Relaxed structures from a DFT study of interstitial Mn in AlF3 (R-3c)

They can include metastable forms and reference structures, such as a clean host or a free molecule. Learned potentials proposed many of the starting structures, and made any amorphous part.

A periodic cell (Al16F48Mn, charge -1, atomic moments summing to 3.8 μB), relaxed in r2SCAN with forces of up to 0.32 eV/Å left:
65
Lattice="-4.884 -8.4593 0 -9.768 0 0 -4.884 -2.8198 -8.323" pbc="T T T"
Al -12.178 -6.959 -8.29
Al -7.343 -7.045 -8.321
Al -9.694 -2.854 -8.278
Al -14.59 -2.844 -8.25
F -11.196 -8.155 -7.335
F -16.069 -8.12 -7.314
F -13.63 -7.373 -7.257
F -8.749 -7.392 -7.263
F -6.905 -5.654 -7.262
F -11.209 -3.182 -7.281
F -9.305 -9.881 -7.223
F -11.759 -5.628 -7.198
F -13.629 -3.925 -7.238
F -8.795 -3.931 -7.168
F -6.268 -3.142 -7.219
F -14.248 -9.896 -7.059
Al -14.66 -8.42 -6.196
Al -9.787 -8.433 -6.248
Al -12.218 -4.219 -6.202
Al -7.311 -4.224 -6.228
F -10.335 -6.946 -5.387
F -15.695 -9.511 -5.203
F -10.792 -9.465 -5.179
F -8.368 -8.779 -5.191
F -15.109 -7.003 -5.242
F -13.227 -5.287 -5.157
F -8.336 -5.26 -5.194
F -10.789 -4.46 -5.164
F -5.86 -4.513 -5.245
F -12.666 -2.797 -5.218
F -7.721 -2.781 -5.201
F -13.228 -8.724 -5.124
Al -9.819 -5.621 -4.259
Al -12.216 -1.423 -4.18
Al -12.211 -9.84 -4.146
Al -4.982 -5.615 -4.123
F -8.983 -6.865 -3.449
F -6.795 -8.528 -3.181
F -6.343 -5.896 -3.169
F -8.763 -1.778 -3.151
F -3.885 -1.746 -3.152
F -11.804 -8.439 -3.073
F -13.707 -6.734 -3.149
F -11.266 -5.949 -3.129
F -9.36 -4.288 -3.075
F -4.455 -4.187 -3.14
F -11.181 -2.522 -3.142
F -6.314 -2.45 -3.122
Al -12.336 -7.009 -2.096
Al -9.743 -2.824 -2.071
Al -4.883 -2.806 -2.077
Al -7.369 -8.089 -1.568
Mn -9.143 -6.625 -1.441
F -12.75 -5.591 -1.068
F -7.748 -5.304 -1.106
F -13.25 -8.12 -1.031
F -10.767 -3.892 -1.025
F -5.869 -3.804 -0.988
F -3.508 -3.273 -1.05
F -8.311 -3.023 -0.986
F -10.017 -1.414 -1.02
F -5.329 -1.411 -1.036
F -2.528 -1.203 -0.989
F -5.838 -7.457 -0.949
F -11.069 -7.25 -0.896

A periodic cell (Al16F48Mn, charge +3, net moment 4 μB), relaxed in HSE06:
65
Lattice="-4.884 -8.4593 0 -9.768 0 0 -4.884 -2.8198 -8.323" pbc="T T T"
F -8.98 -7.101 -7.363
F -11.435 -5.594 -7.371
F -8.91 -4.218 -7.356
F -14.165 -9.869 -7.282
F -9.4 -9.822 -7.29
F -16.13 -8.169 -7.278
F -13.681 -7.325 -7.302
F -13.589 -3.882 -7.281
F -6.337 -3.218 -7.279
F -11.296 -8.127 -7.202
F -6.848 -5.692 -7.167
F -11.176 -3.075 -7.189
Al -14.654 -8.45 -6.279
Al -9.814 -8.442 -6.235
Al -12.18 -4.231 -6.246
Al -7.364 -4.236 -6.246
F -8.3 -8.781 -5.304
F -15.137 -7.043 -5.255
F -13.214 -5.392 -5.328
F -7.834 -2.773 -5.324
F -10.716 -9.662 -5.15
F -15.624 -9.565 -5.246
F -13.208 -8.717 -5.246
F -10.183 -7.063 -5.177
F -8.302 -5.269 -5.156
F -10.799 -4.564 -5.18
F -5.774 -4.314 -5.078
F -12.807 -2.838 -5.14
Al -16.997 -9.778 -4.185
Al -12.372 -9.812 -4.159
Al -14.562 -5.833 -4.129
Al -9.773 -5.636 -4.104
Mn -4.904 -2.891 -4.129
F -3.944 -1.673 -3.254
F -4.243 -4.401 -3.204
F -6.494 -2.527 -3.226
F -8.876 -1.687 -3.157
F -11.774 -8.494 -3.112
F -6.884 -8.437 -3.138
F -13.63 -6.885 -3.132
F -8.753 -6.723 -3.119
F -11.23 -5.979 -3.121
F -6.271 -5.987 -3.136
F -9.351 -4.203 -3.122
F -11.259 -2.464 -3.122
Al -12.211 -7.054 -2.07
Al -7.328 -7.067 -2.088
Al -9.77 -2.801 -2.09
F -7.806 -5.692 -1.06
F -8.363 -8.173 -1.031
F -13.197 -8.102 -0.999
F -5.921 -7.405 -1.032
F -10.784 -7.3 -1.039
F -12.662 -5.596 -1.03
F -10.707 -3.902 -1.039
F -8.284 -3.146 -1.048
F -10.18 -1.425 -1.02
F -5.86 -3.987 -0.93
F -3.382 -3.065 -0.906
F -5.411 -1.389 -0.914
Al -7.414 -4.336 -0.057
Al -4.892 -2.823 -0.063
Al -14.651 -8.459 -0.025
Al -9.826 -8.332 -0.035
Al -12.079 -4.239 -0.034

A periodic cell (Al16F48Mn, charge +2, net moment 5 μB), relaxed in HSE06:
65
Lattice="-4.884 -8.4593 0 -9.768 0 0 -4.884 -2.8198 -8.323" pbc="T T T"
Al -19.521 -11.264 -8.308
Al -14.674 -11.272 -8.309
Al -17.09 -7.071 -8.309
Al -12.211 -7.049 -8.288
F -14.213 -9.872 -7.29
F -9.324 -9.869 -7.293
F -16.096 -8.14 -7.293
F -11.186 -8.126 -7.339
F -13.656 -7.399 -7.34
F -8.767 -7.372 -7.291
F -11.79 -5.623 -7.339
F -13.654 -3.905 -7.291
F -11.214 -3.139 -7.295
F -6.903 -5.656 -7.248
F -8.774 -3.884 -7.247
F -6.305 -3.148 -7.248
Al -14.672 -8.466 -6.278
Al -9.754 -8.474 -6.278
Al -12.206 -4.209 -6.279
Al -7.326 -4.23 -6.305
F -15.652 -9.527 -5.215
F -10.799 -9.522 -5.239
F -13.231 -8.766 -5.237
F -8.343 -8.791 -5.216
F -10.213 -7.075 -5.236
F -15.056 -7.035 -5.24
F -13.184 -5.306 -5.235
F -10.774 -4.59 -5.241
F -12.635 -2.827 -5.218
F -8.317 -5.245 -5.1
F -5.951 -4.58 -5.1
F -7.711 -2.864 -5.1
Al -17.095 -9.869 -4.216
Al -12.222 -9.748 -4.204
Al -14.541 -5.691 -4.206
Al -9.869 -5.709 -4.205
Mn -7.325 -4.231 -3.15
F -6.9 -8.478 -3.14
F -11.779 -8.439 -3.12
F -13.63 -6.728 -3.12
F -8.736 -6.669 -3.131
F -11.223 -5.98 -3.121
F -6.291 -6.024 -3.134
F -9.395 -4.229 -3.133
F -4.51 -4.231 -3.131
F -11.219 -2.477 -3.142
F -6.293 -2.437 -3.132
F -8.736 -1.787 -3.132
F -3.863 -1.737 -3.142
Al -7.338 -7.167 -2.056
Al -9.865 -2.75 -2.056
Al -4.777 -2.771 -2.056
Al -12.21 -7.049 -2.044
F -7.708 -5.597 -1.162
F -5.949 -3.877 -1.16
F -8.32 -3.213 -1.162
F -8.346 -8.151 -1.023
F -13.223 -8.13 -1.044
F -10.767 -7.386 -1.046
F -5.911 -7.396 -1.026
F -12.64 -5.631 -1.045
F -10.776 -3.87 -1.025
F -3.42 -3.153 -1.025
F -10.213 -1.383 -1.025
F -5.29 -1.421 -1.027

A periodic cell (Al16F48Mn, net moment 5 μB), relaxed in HSE06 with forces of up to 0.15 eV/Å left:
65
Lattice="-4.884 -8.4593 0 -9.768 0 0 -4.884 -2.8198 -8.323" pbc="T T T"
Al -14.639 -11.265 -8.306
Al -12.226 -7.043 -8.285
F -9.374 -9.792 -7.356
F -11.816 -5.579 -7.394
F -14.213 -9.838 -7.271
F -16.075 -8.103 -7.292
F -11.192 -8.06 -7.277
F -8.738 -7.357 -7.312
F -13.661 -7.325 -7.26
F -6.84 -5.621 -7.33
F -8.712 -3.855 -7.31
F -13.56 -3.743 -7.291
F -11.121 -3.145 -7.232
F -6.254 -3.15 -7.194
Al -9.763 -8.441 -6.28
Al -7.314 -4.24 -6.302
Al -14.656 -8.44 -6.249
Al -12.135 -4.211 -6.233
F -8.362 -5.323 -5.367
F -8.318 -8.833 -5.312
F -10.199 -7.068 -5.272
F -13.259 -5.265 -5.325
F -15.639 -9.511 -5.203
F -10.783 -9.533 -5.227
F -13.203 -8.776 -5.226
F -15.051 -7.04 -5.196
F -10.803 -4.716 -5.208
F -12.553 -2.825 -5.155
F -5.972 -4.607 -5.092
F -7.734 -2.856 -5.126
Al -12.208 -9.793 -4.18
Al -7.341 -9.813 -4.194
Al -14.518 -5.654 -4.185
Al -9.6 -5.934 -4.007
F -9.533 -3.942 -3.29
F -6.93 -8.361 -3.24
F -13.439 -6.685 -3.245
F -4.39 -4.164 -3.172
F -3.909 -1.714 -3.165
F -11.739 -8.469 -3.099
F -9.254 -7.566 -3.131
Mn -7.486 -4.502 -3.135
F -6.335 -2.512 -3.131
F -8.738 -1.653 -3.092
F -5.978 -5.993 -2.977
F -11.105 -5.949 -3.021
F -11.284 -2.292 -3.014
Al -7.666 -7.049 -2.257
Al -12.154 -7.034 -2.068
Al -4.821 -2.781 -2.084
Al -9.848 -2.71 -2.079
F -8.329 -3.247 -1.176
F -13.262 -8.055 -1.107
F -6.008 -7.481 -1.057
F -12.627 -5.612 -1.057
F -10.78 -3.866 -1.065
F -5.931 -3.897 -1.135
F -8.347 -8.135 -0.99
F -10.815 -7.39 -0.951
F -3.442 -3.136 -1.038
F -5.305 -1.415 -1.038
F -7.754 -5.675 -0.897
F -10.138 -1.425 -0.938
Al -4.907 -8.383 -0.031
Al -12.191 -4.224 -0.013

A periodic cell (Al16F48Mn, charge -1, net moment 4 μB), relaxed in HSE06:
65
Lattice="-4.884 -8.4593 0 -9.768 0 0 -4.884 -2.8198 -8.323" pbc="T T T"
Al -19.486 -11.269 -8.303
Al -14.655 -11.23 -8.277
Al -17.045 -7.046 -8.279
Al -12.201 -7.044 -8.271
F -11.126 -8.165 -7.331
F -9.776 -5.645 -7.275
F -6.844 -5.591 -7.319
F -11.253 -3.145 -7.315
F -9.28 -9.933 -7.203
F -14.275 -9.823 -7.216
F -15.998 -8.059 -7.229
F -13.603 -7.452 -7.243
F -12.045 -5.653 -7.173
F -13.685 -3.889 -7.236
F -8.656 -3.615 -7.211
F -6.249 -3.129 -7.23
F -8.569 -7.601 -7.149
Al -9.745 -8.554 -6.204
Al -14.623 -8.431 -6.168
Al -12.275 -4.162 -6.22
Al -7.277 -4.199 -6.201
Al -9.564 -5.589 -5.62
F -10.311 -7.156 -5.278
F -10.834 -4.425 -5.254
F -10.75 -9.56 -5.15
F -15.022 -6.993 -5.153
F -12.657 -2.75 -5.182
F -15.66 -9.478 -5.142
F -8.351 -8.798 -5.057
F -13.197 -8.74 -5.124
F -13.156 -5.24 -5.083
F -5.736 -4.5 -5.112
F -7.68 -2.696 -5.131
Al -12.182 -9.806 -4.07
Al -14.54 -5.621 -4.081
Al -2.413 -1.398 -4.079
Mn -7.976 -5.17 -4.024
F -11.723 -8.436 -3.058
F -11.293 -5.901 -3.063
F -11.164 -2.48 -3.097
F -6.28 -2.452 -3.053
F -6.778 -8.512 -3
F -8.615 -6.856 -2.992
F -13.665 -6.749 -3.039
F -6.245 -5.997 -3.042
F -4.442 -4.23 -3.005
F -9.222 -4.081 -2.972
F -3.823 -1.763 -3.032
F -8.726 -1.643 -3.021
Al -12.125 -6.964 -2.074
Al -7.29 -7.13 -1.954
Al -9.745 -2.78 -2.016
Al -4.858 -2.796 -1.99
F -13.168 -8.095 -0.994
F -10.723 -7.344 -0.994
F -5.834 -7.346 -0.959
F -7.701 -5.629 -1.008
F -10.762 -3.86 -1
F -5.941 -3.849 -1.03
F -3.432 -3.194 -0.994
F -10.196 -1.367 -1.007
F -5.258 -1.347 -1.025
F -8.265 -8.143 -0.912
F -12.622 -5.646 -0.936
F -8.338 -3.104 -0.925

A periodic cell (Al16F48Mn, charge -2, net moment 3 μB), relaxed in HSE06 with forces of up to 0.21 eV/Å left:
65
Lattice="-4.884 -8.4593 0 -9.768 0 0 -4.884 -2.8198 -8.323" pbc="T T T"
Al -12.212 -7.067 -8.254
Al -17.034 -7.04 -8.286
Al -9.784 -2.798 -8.224
F -6.317 -3.149 -7.368
F -11.129 -8.17 -7.306
F -15.998 -8.086 -7.258
F -6.812 -5.607 -7.342
F -13.613 -3.899 -7.346
F -11.25 -3.165 -7.257
F -9.312 -9.964 -7.181
F -14.281 -9.812 -7.215
F -8.555 -7.632 -7.159
F -13.622 -7.426 -7.22
F -12.02 -5.675 -7.171
F -9.743 -5.671 -7.249
F -8.674 -3.621 -7.12
Al -9.734 -8.55 -6.196
Al -14.639 -8.425 -6.161
Al -12.303 -4.206 -6.193
Al -7.094 -4.192 -6.084
Al -9.496 -5.542 -5.596
F -5.364 -3.946 -5.378
F -10.26 -7.137 -5.273
F -15.062 -7.011 -5.175
F -10.853 -4.476 -5.228
F -12.645 -2.77 -5.17
F -15.664 -9.489 -5.132
F -10.747 -9.521 -5.122
F -8.339 -8.822 -5.055
F -13.207 -8.733 -5.133
F -13.212 -5.277 -5.109
F -7.668 -2.66 -5.14
Al -5.034 -5.44 -4.228
Al -12.191 -9.789 -4.073
Mn -7.773 -5.33 -4.062
Al -2.412 -1.423 -4.065
F -11.776 -8.395 -3.084
F -13.702 -6.617 -3.102
F -11.146 -2.534 -3.124
F -6.803 -8.557 -2.966
F -8.636 -6.883 -2.966
F -11.25 -5.883 -3.025
F -4.512 -4.188 -3.022
F -9.094 -4.111 -3.018
F -6.304 -2.39 -3.008
F -3.825 -1.77 -3.017
F -8.738 -1.647 -3.041
F -6.271 -6.047 -2.806
Al -12.204 -6.918 -2.124
Al -9.709 -2.842 -2.062
Al -4.882 -2.8 -1.978
Al -7.333 -7.158 -1.902
F -13.233 -8.055 -1.051
F -10.17 -1.412 -1.053
F -10.789 -7.405 -0.97
F -10.75 -3.896 -1.04
F -5.955 -3.871 -1.012
F -3.436 -3.2 -1.002
F -5.272 -1.38 -0.978
F -8.306 -8.195 -0.891
F -5.876 -7.379 -0.916
F -7.779 -5.68 -0.906
F -12.64 -5.627 -0.944
F -8.333 -3.129 -0.924
Al -9.735 -0.018 -0.003

A periodic cell (Al16F48Mn, charge -3, net moment 4 μB), relaxed in HSE06 with forces of up to 0.21 eV/Å left:
65
Lattice="-4.884 -8.4593 0 -9.768 0 0 -4.884 -2.8198 -8.323" pbc="T T T"
Al -16.986 -7.056 -8.294
Al -12.223 -7.074 -8.253
Al -4.91 -2.861 -8.272
Al -9.892 -2.794 -8.235
F -9.771 -5.787 -7.471
F -6.394 -3.319 -7.381
F -11.423 -3.123 -7.351
F -15.986 -8.198 -7.301
F -11.141 -8.154 -7.32
F -6.651 -5.753 -7.332
F -13.695 -3.957 -7.322
F -9.4 -9.943 -7.163
F -14.267 -9.825 -7.232
F -8.498 -7.672 -7.184
F -13.633 -7.434 -7.198
F -12.046 -5.678 -7.174
F -9.012 -3.657 -7.038
Al -14.651 -8.466 -6.161
Al -9.725 -8.459 -6.18
Al -12.343 -4.218 -6.19
Al -9.302 -5.282 -5.93
Al -6.561 -4.114 -5.766
F -10.135 -6.987 -5.371
F -10.83 -4.489 -5.362
F -5.182 -3.158 -5.33
F -12.56 -2.786 -5.161
F -15.651 -9.555 -5.128
F -10.796 -9.293 -5.059
F -8.324 -8.839 -5.054
F -13.226 -8.74 -5.116
F -15.118 -7.148 -5.109
F -13.305 -5.244 -5.122
F -7.643 -2.625 -5.14
Mn -7.753 -5.303 -4.153
Al -12.184 -9.778 -4.061
Al -5.051 -5.561 -4.091
Al -12.178 -1.447 -4.063
F -13.675 -6.69 -3.123
F -11.136 -2.562 -3.12
F -11.81 -8.419 -2.999
F -8.614 -6.879 -3.006
F -11.276 -5.901 -3.044
F -9.04 -4.114 -3.018
F -6.291 -2.387 -3.012
F -3.826 -1.794 -3.024
F -8.739 -1.655 -3.037
F -6.831 -8.606 -2.928
F -4.437 -4.238 -2.944
F -6.185 -6.196 -2.705
Al -12.213 -6.918 -2.111
Al -9.7 -2.862 -2.069
Al -4.869 -2.827 -1.973
Al -7.381 -7.186 -1.882
F -10.72 -3.973 -1.098
F -6.008 -3.902 -1.079
F -10.169 -1.428 -1.066
F -13.301 -8.024 -1.007
F -10.815 -7.36 -0.979
F -12.664 -5.613 -0.977
F -3.375 -3.169 -1.013
F -5.321 -1.371 -1.024
F -8.381 -8.216 -0.873
F -7.822 -5.688 -0.904
F -8.349 -3.13 -0.904
F -5.998 -7.443 -0.803

A periodic cell (Al16F48Mn, charge +5), relaxed in HSE06 with forces of up to 0.32 eV/Å left:
65
Lattice="-4.884 -8.4593 0 -9.768 0 0 -4.884 -2.8198 -8.323" pbc="T T T"
F -8.939 -7.081 -7.376
F -11.43 -5.647 -7.376
F -8.944 -4.202 -7.376
F -14.147 -9.892 -7.312
F -9.362 -9.825 -7.271
F -16.151 -8.19 -7.315
F -13.674 -7.305 -7.312
F -13.596 -3.901 -7.27
F -6.353 -3.198 -7.273
F -11.267 -8.171 -7.169
F -6.838 -5.672 -7.171
F -11.215 -3.086 -7.172
Al -14.658 -8.463 -6.372
Al -9.708 -8.386 -6.322
Al -12.176 -4.332 -6.327
Al -7.429 -4.213 -6.32
F -15.583 -9.606 -5.3
F -8.274 -8.795 -5.255
F -13.207 -8.69 -5.301
F -15.185 -7.087 -5.305
F -7.795 -2.77 -5.255
F -10.149 -7.119 -5.18
F -13.25 -5.351 -5.249
F -8.306 -5.231 -5.18
F -10.863 -4.576 -5.18
F -10.567 -9.98 -5.024
F -5.642 -4.159 -5.019
F -13.137 -2.788 -5.006
Al -12.486 -9.785 -4.197
Al -16.883 -9.676 -4.188
Al -14.598 -5.918 -4.199
Al -9.771 -5.642 -4.111
Mn -4.892 -2.83 -3.998
F -11.774 -8.574 -3.159
F -6.234 -5.905 -3.16
F -11.311 -2.443 -3.153
F -6.813 -8.377 -3.134
F -13.621 -6.825 -3.141
F -8.709 -6.705 -3.146
F -11.221 -6.033 -3.147
F -9.386 -4.193 -3.144
F -4.328 -4.146 -3.096
F -6.327 -2.659 -3.099
F -8.875 -1.717 -3.138
F -4.048 -1.616 -3.141
Al -7.335 -7.052 -2.061
Al -12.213 -7.047 -2.065
Al -9.768 -2.826 -2.063
F -8.384 -8.197 -1.068
F -10.8 -7.301 -1.051
F -7.825 -5.702 -1.051
F -12.678 -5.563 -1.071
F -8.252 -3.162 -1.065
F -13.207 -8.106 -1.027
F -5.92 -7.381 -1.024
F -10.694 -3.921 -1.048
F -10.187 -1.432 -1.026
F -5.83 -4.033 -0.916
F -3.369 -3.03 -0.921
F -5.463 -1.403 -0.917
Al -9.851 -8.338 -0.059
Al -7.398 -4.365 -0.058
Al -12.068 -4.224 -0.058
Al -4.885 -2.824 -0.084
Al -14.656 -8.461 -0.036

A periodic cell (Al16F48Mn, charge +5, net moment 2 μB), relaxed in HSE06 with forces of up to 0.11 eV/Å left:
65
Lattice="-4.884 -8.4593 0 -9.768 0 0 -4.884 -2.8198 -8.323" pbc="T T T"
Al -16.993 -7.052 -8.291
F -11.456 -5.623 -7.404
F -8.926 -4.197 -7.364
F -14.157 -9.877 -7.286
F -9.327 -9.842 -7.298
F -13.662 -7.336 -7.282
F -8.969 -7.097 -7.336
F -13.625 -3.908 -7.279
F -6.368 -3.135 -7.283
F -16.141 -8.168 -7.243
F -11.276 -8.197 -7.211
F -11.213 -3.064 -7.2
F -6.841 -5.655 -7.149
Al -14.647 -8.463 -6.284
Al -9.756 -8.463 -6.309
Al -12.181 -4.276 -6.316
Al -7.377 -4.182 -6.31
F -8.281 -8.762 -5.295
F -13.191 -5.353 -5.281
F -10.757 -4.617 -5.259
F -7.803 -2.768 -5.281
F -15.604 -9.603 -5.247
F -13.197 -8.732 -5.221
F -10.247 -7.16 -5.188
F -15.113 -7.059 -5.237
F -10.588 -9.826 -5.1
F -8.239 -5.221 -5.147
F -5.696 -4.226 -5.099
F -12.974 -2.82 -5.092
Al -9.68 -5.751 -4.301
Al -16.961 -9.727 -4.177
Al -14.575 -5.803 -4.173
Al -12.406 -9.826 -4.141
Mn -4.867 -2.803 -4.149
F -8.717 -6.764 -3.214
F -4.308 -4.175 -3.216
F -6.347 -2.592 -3.219
F -3.964 -1.622 -3.22
F -11.808 -8.487 -3.11
F -6.815 -8.417 -3.131
F -13.506 -6.69 -3.129
F -6.232 -5.937 -3.142
F -11.144 -5.767 -3.121
F -11.271 -2.47 -3.123
F -8.838 -1.876 -3.133
F -9.617 -4.446 -3.002
Al -7.311 -7.063 -2.091
Al -9.859 -2.755 -1.978
Al -12.272 -7.099 -1.945
F -8.361 -8.175 -1.062
F -10.769 -7.279 -1.081
F -7.847 -5.702 -1.101
F -8.336 -3.204 -1.081
F -13.232 -8.185 -1.006
F -5.898 -7.353 -1.031
F -12.662 -5.61 -0.995
F -10.749 -3.886 -0.978
F -10.261 -1.381 -1.001
F -5.874 -4.016 -0.938
F -3.397 -3.076 -0.893
F -5.442 -1.369 -0.93
Al -7.424 -4.386 -0.065
Al -4.926 -2.813 -0.109
Al -4.919 -8.443 -0.004
Al -9.818 -8.322 -0.047

A periodic cell (Al16F48Mn, charge +5, net moment 4 μB), relaxed in HSE06 with forces of up to 0.13 eV/Å left:
65
Lattice="-4.884 -8.4593 0 -9.768 0 0 -4.884 -2.8198 -8.323" pbc="T T T"
Al -9.794 -11.27 -8.304
F -8.949 -7.099 -7.366
F -11.445 -5.626 -7.366
F -8.922 -4.201 -7.366
F -14.163 -9.882 -7.284
F -9.357 -9.826 -7.29
F -16.137 -8.179 -7.285
F -13.675 -7.321 -7.283
F -13.602 -3.89 -7.294
F -6.362 -3.189 -7.29
F -11.272 -8.173 -7.169
F -6.826 -5.67 -7.166
F -11.212 -3.077 -7.157
Al -14.657 -8.459 -6.296
Al -9.739 -8.417 -6.282
Al -12.195 -4.285 -6.283
Al -7.385 -4.224 -6.282
F -15.612 -9.593 -5.251
F -8.276 -8.775 -5.288
F -13.195 -8.721 -5.251
F -15.163 -7.064 -5.251
F -13.238 -5.372 -5.296
F -7.812 -2.781 -5.292
F -10.178 -7.104 -5.175
F -8.298 -5.262 -5.176
F -10.841 -4.577 -5.169
F -10.598 -9.835 -5.087
F -5.73 -4.255 -5.09
F -12.992 -2.831 -5.086
Al -12.4 -9.829 -4.185
Al -16.961 -9.73 -4.173
Al -14.608 -5.817 -4.188
Al -9.752 -5.651 -4.172
Mn -4.885 -2.82 -4.14
F -4.319 -4.197 -3.216
F -6.362 -2.623 -3.216
F -3.981 -1.642 -3.211
F -11.8 -8.532 -3.121
F -6.862 -8.405 -3.125
F -13.607 -6.764 -3.141
F -8.734 -6.714 -3.146
F -11.195 -6.01 -3.136
F -6.253 -5.941 -3.121
F -9.39 -4.237 -3.122
F -11.267 -2.451 -3.123
F -8.83 -1.755 -3.14
Al -12.216 -7.056 -2.086
Al -7.326 -7.042 -2.081
Al -9.775 -2.822 -2.082
F -8.403 -8.156 -1.067
F -12.632 -5.58 -1.069
F -8.281 -3.175 -1.06
F -13.235 -8.099 -1.027
F -5.924 -7.394 -1.017
F -10.829 -7.327 -1.027
F -7.818 -5.702 -1.043
F -10.703 -3.894 -1.029
F -10.153 -1.406 -1.037
F -5.854 -4.021 -0.911
F -3.373 -3.056 -0.906
F -5.447 -1.389 -0.903
Al -4.894 -2.827 -0.092
Al -9.848 -8.347 -0.005
Al -7.404 -4.362 -0.025
Al -12.073 -4.22 -0.012

A periodic cell (Al16F48Mn, net moment 3 μB), relaxed in HSE06 with forces of up to 0.10 eV/Å left:
65
Lattice="-4.884 -8.4593 0 -9.768 0 0 -4.884 -2.8198 -8.323" pbc="T T T"
Al -12.217 -7.026 -8.286
Al -9.774 -2.819 -8.298
F -6.842 -5.586 -7.373
F -14.226 -9.839 -7.285
F -9.338 -9.818 -7.348
F -16.056 -8.071 -7.294
F -11.183 -8.104 -7.313
F -8.733 -7.371 -7.301
F -11.756 -5.59 -7.34
F -8.754 -3.867 -7.271
F -13.589 -3.795 -7.29
F -13.626 -7.311 -7.215
F -11.161 -3.124 -7.237
F -6.29 -3.103 -7.247
Al -9.765 -8.463 -6.288
Al -7.3 -4.222 -6.303
Al -14.644 -8.435 -6.244
Al -12.137 -4.21 -6.236
F -8.295 -5.391 -5.389
F -8.334 -8.822 -5.276
F -10.261 -7.081 -5.3
F -13.171 -5.297 -5.284
F -15.66 -9.5 -5.218
F -10.78 -9.544 -5.24
F -13.207 -8.803 -5.218
F -15.035 -7.03 -5.195
F -10.735 -4.674 -5.195
F -5.881 -4.576 -5.209
F -7.735 -2.85 -5.165
F -12.572 -2.831 -5.164
Al -12.2 -9.833 -4.17
Al -7.337 -9.825 -4.181
Al -14.515 -5.612 -4.21
Al -9.709 -5.886 -4.121
F -6.893 -8.394 -3.196
F -13.505 -6.677 -3.2
F -4.374 -4.15 -3.191
F -9.432 -3.956 -3.189
F -11.745 -8.447 -3.128
F -9.166 -7.411 -3.132
F -11.155 -5.935 -3.068
F -6.04 -5.919 -3.078
Mn -7.677 -4.835 -3.14
F -6.317 -2.48 -3.132
F -11.239 -2.339 -3.062
F -3.888 -1.704 -3.135
F -8.734 -1.631 -3.072
Al -7.571 -7.117 -2.138
Al -12.168 -7.036 -2.08
Al -4.859 -2.793 -2.093
Al -9.813 -2.688 -2.053
F -13.26 -8.073 -1.097
F -6.003 -7.405 -1.071
F -5.928 -3.896 -1.1
F -10.781 -3.848 -1.071
F -8.349 -3.156 -1.057
F -8.331 -8.199 -0.965
F -10.8 -7.397 -0.986
F -12.61 -5.623 -1.045
F -3.464 -3.151 -1.044
F -10.208 -1.368 -0.977
F -5.323 -1.419 -1.022
F -7.845 -5.657 -0.872
Al -4.904 -8.386 -0.026
Al -12.193 -4.209 -0.02

A periodic cell (Al16F48Mn, charge +5), relaxed in DD-RSH-CAM with forces of up to 0.37 eV/Å left:
65
Lattice="-4.884 -8.4593 0 -9.768 0 0 -4.884 -2.8198 -8.323" pbc="T T T"
F -8.928 -7.081 -7.393
F -11.44 -5.609 -7.385
F -8.921 -4.204 -7.389
F -14.224 -9.885 -7.334
F -9.467 -9.788 -7.298
F -16.096 -8.109 -7.32
F -13.609 -7.387 -7.321
F -6.31 -3.284 -7.261
F -11.225 -8.082 -7.154
F -13.53 -3.772 -7.24
F -6.905 -5.681 -7.15
F -11.156 -3.128 -7.139
Al -14.637 -8.464 -6.375
Al -9.671 -8.331 -6.368
Al -12.156 -4.334 -6.328
Al -7.454 -4.217 -6.334
F -15.624 -9.536 -5.326
F -8.327 -8.85 -5.293
F -13.231 -8.813 -5.309
F -15.068 -7.083 -5.322
F -13.266 -5.289 -5.285
F -7.765 -2.791 -5.288
F -10.058 -7.112 -5.187
F -8.35 -5.17 -5.181
F -10.89 -4.644 -5.175
F -10.537 -10.14 -5.02
F -5.603 -4.159 -4.938
F -13.073 -2.745 -4.862
Al -12.502 -9.856 -4.18
Al -16.902 -9.704 -4.242
Al -14.583 -5.888 -4.23
Al -9.77 -5.638 -4.112
Mn -4.893 -2.805 -3.959
F -11.864 -8.596 -3.192
F -6.985 -8.399 -3.185
F -13.554 -6.709 -3.177
F -6.178 -6.013 -3.181
F -8.67 -6.601 -3.135
F -11.161 -6.123 -3.144
F -9.496 -4.195 -3.135
F -4.355 -4.104 -3.099
F -6.356 -2.649 -3.133
F -11.281 -2.343 -3.132
F -8.865 -1.806 -3.144
F -4.167 -1.653 -3.071
Al -7.339 -7.073 -2.085
Al -12.226 -7.036 -2.082
Al -9.769 -2.828 -2.054
F -8.459 -8.129 -1.083
F -5.985 -7.523 -1.052
F -12.59 -5.538 -1.076
F -8.278 -3.258 -1.075
F -13.28 -8 -1.05
F -10.884 -7.384 -1.045
F -7.684 -5.727 -1.047
F -10.731 -3.828 -1.032
F -10.056 -1.447 -0.995
F -5.833 -3.975 -0.875
F -3.397 -3.053 -0.884
F -5.435 -1.395 -0.875
Al -9.88 -8.328 -0.063
Al -7.374 -4.381 -0.068
Al -12.058 -4.203 -0.056
Al -4.886 -2.799 -0.056
Al -14.656 -8.457 -0.029
